Calculated properties

Q: What does DFT-r2SCAN give for monoclinic ZrRuN2 in C2/m?
A: The theoretical density is 8.575 g cm⁻³, the ⟨dNN⟩ is 2.159 angstrom, the a-axis lattice constant is 13.56 angstrom, the unit-cell edge length b is 3.306 angstrom, the c-axis lattice parameter is 5.937 angstrom and the lattice angle β of the conventional cell is 105.9 deg.

Q: What does vdW-DF-cx give for MnF3 in Pm-3m (no spin) (remark: doubtful: it includes the strain energy of another functional's geometry)?
A: The ΔE vs. FM start is 1762 meV per Mn atom.

Q: What does DFT-r2SCAN give for rhombohedral Hg4SSe2Te in R3m ((10-10)-plane biaxial strain: +1.5%) (remark: doubtful: the k-mesh, or the interpolation on it, may be too coarse)?
A: The shortest Te–X distance (X in the first shell) is 2.800 angstrom.

Task: estimate the DFT-PBEsol result for monoclinic Ni3Pd2Co2 in C2/m.
Answer: theoretical density 10.26 g cm⁻³, ⟨dNN⟩ 2.493 angstrom, a-axis lattice constant 8.093 angstrom, unit-cell edge length b 3.564 angstrom, c-axis lattice parameter 5.758 angstrom and lattice angle β of the conventional cell 99.10 deg

Task: estimate the DFT-r2SCAN result for coesite (SiO2) (-0.8% axial strain in the [001] direction).
Answer: directionally averaged hole effective mass (harmonic mean) 3.363 m₀, energy relative to the unstrained structure 0.391 meV per atom and uniaxial normal stress (compression negative) -1.029 GPa

Q: What does evGW0@r²SCAN give for orthorhombic ZrSeTe in I2_12_12_1 (+0.5% axial strain in the [010] direction)?
A: The calculated smallest direct gap is 2.725 eV and the median of the optical transition energies is 5.138 eV.

Q: What does DFT-r2SCAN give for trigonal SnPb2S2Te in P3m1?
A: The a-axis lattice constant is 4.320 angstrom, the c-axis lattice parameter is 10.55 angstrom, the theoretical density is 7.060 g cm⁻³ and the ⟨dNN⟩ is 3.004 angstrom.

Task: estimate the r²SCAN+D3(BJ) result for trigonal ReWS2Te2 in P-3m1.
Answer: calculated energy gap 0.00 eV

Q: What does DFT-r2SCAN give for cubic NbRb2Br6 in Fm-3m?
A: The average DOS within approximately ±0.2 eV of the Fermi level is 1.119 states/eV per atom, the Hill shear modulus is 7.28 GPa, the E_VRH is 18.66 GPa, the elastic constant C11 is 20.54 GPa, the elastic constant C12 is 11.03 GPa and the elastic constant C44 is 9.69 GPa.

Q: What does MVS give for hexagonal Na3Ba3Sb2Bi in P-62m ([11-20]–[0001] shear strain: +1.2%)?
A: The me* is 0.35 m₀.

Q: What does DFT-HSE06 give for rhombohedral Al2In4P3Sb2As in R3 ((10-10)-plane biaxial strain: -1.5%)?
A: The calculated energy gap is 0.49 eV.

Task: estimate the PET-OMat-S (machine-learned potential) result for hexagonal Sn2InAg9 in P-6m2.
Answer: Hill shear modulus 12.21 GPa, E_VRH 34.65 GPa, elastic constant C11 88.93 GPa, elastic constant C12 75.41 GPa, elastic constant C13 46.18 GPa and elastic constant C33 127.7 GPa

Task: estimate the DFT-HSE06 result for monoclinic C13H11Br2N2Sb in Cm ((001)-plane biaxial strain: +2%).
Answer: calculated smallest direct gap 2.998 eV, energy relative to the unstrained structure 0.162 meV per atom and mean in-plane normal stress in the tension-positive convention 0.105 GPa

Task: estimate the rVV10 result for Cu2MnGeS4 in I-42m.
Answer: average DOS within approximately ±0.2 eV of the Fermi level 0.130 states/eV per atom, electron spin polarization in an energy window around EF 20.69 % and maximum atom-resolved spin moment 4.090 μB
As measured, Cu2MnGeS4 (Pmn21) has an ordered moment of 4.3 μB (for Mn, neutron diffraction).

Task: estimate the DFT-r2SCAN result for monoclinic Hg4Cd2S3Se3 in Cm.
Answer: ΔHf -0.39 eV atom⁻¹

Task: estimate the BEEF-vdW result for TaV5Rh2 in P-4m2 (+1% biaxial strain in the (001) plane).
Answer: mean atomic volume 14.6 Å^3/atom

Task: estimate the DFT-HSE06 result for orthorhombic Bi3Sc4S in Cmmm.
Answer: calculated energy gap 0.00 eV

Q: What does DFT-PBEsol give for monoclinic AuCu5Mg8Ge2 in C2/m (at p = 2 GPa)?
A: The calculated energy gap is 0.00 eV.

Q: What does r²SCAN-L give for cubic Ir2Bi2O7 in Fd-3m (+1.5% (111) biaxial strain, out-of-plane dimension fixed)?
A: The average DOS within approximately ±0.4 eV of the Fermi level is 0.374 states/eV per atom, the energy relative to the unstrained structure is 6.956 meV per atom and the mean in-plane normal stress in the tension-positive convention is 6.143 GPa.

Task: estimate the LAK result for tetragonal Ca2K3F7 in I4/mmm (remark: doubtful: it includes the strain energy of another functional's geometry).
Answer: ΔHf -3.63 eV atom⁻¹

Task: estimate the DFT-r2SCAN result for tetragonal GaScAg2S4 in I-42m.
Answer: elastic constant C33 73.93 GPa, elastic constant C44 15.26 GPa, VRH Poisson's ratio 0.409, longitudinal sound velocity vl (polycrystalline) 4.441 km/s, transverse acoustic velocity vT in polycrystalline form 1.743 km/s and elastic-constant Debye temperature TD 207.4 K

Task: estimate the PET-OMat-S (machine-learned potential) result for CoCu2Al4 in Cmmm.
Answer: incompressibility 122 GPa

Q: What does DFT-HSE06 give for trigonal K2CaSe2 in P-3m1 ((10-10)-plane biaxial strain: -0.8%)?
A: The calculated smallest direct gap is 3.062 eV, the directionally averaged hole effective mass (harmonic mean) is 2.293 m₀, the energy relative to the unstrained structure is 0.457 meV per atom and the mean in-plane normal stress in the tension-positive convention is -0.268 GPa.

Q: What does DFT-r2SCAN give for orthorhombic Ni3CuIr4 in Pmm2?
A: The mean atomic volume is 12.7 Å^3/atom.

Q: What does HSE06+BSE give for orthorhombic CsCN in Pmmn?
A: The binding energy of the first direct exciton is 3.289 eV, the lowest bright exciton energy is 3.493 eV and the index of refraction at 589 nm (excitons included) is 1.587.

Q: What does DFT-HSE06 give for triclinic BaSi7P10 in P1?
A: The calculated smallest direct gap is 1.491 eV.

Q: What does DFT-r2SCAN give for orthorhombic MgCuRbS2 in Cmme (remark: without LO-TO splitting)?
A: The highest Γ-point phonon frequency is 406 1/cm.

Task: estimate the DFT (LDA) result for orthorhombic SrP6 in Fddd (at p = 2 GPa).
Answer: calculated energy gap 0.00 eV

Task: estimate the DFT (LDA) result for rhombohedral AlCuAg2Sc4 in R-3m.
Answer: mean atomic volume 17.8 Å^3/atom

Task: estimate the AM05 result for IrMn8 in I4/mmm (remark: not the ground state; doubtful).
Answer: average DOS within approximately ±0.2 eV of the Fermi level 1.478 states/eV per atom

Q: What does DFT-PBEsol give for tetragonal AlMg4Se5 in I4/mmm?
A: The calculated energy gap is 0.00 eV.

Q: What does HSE06+D3(BJ) give for triclinic C8H6I4 in P-1 (at p = 6 GPa)?
A: The me* is 1.58 m₀.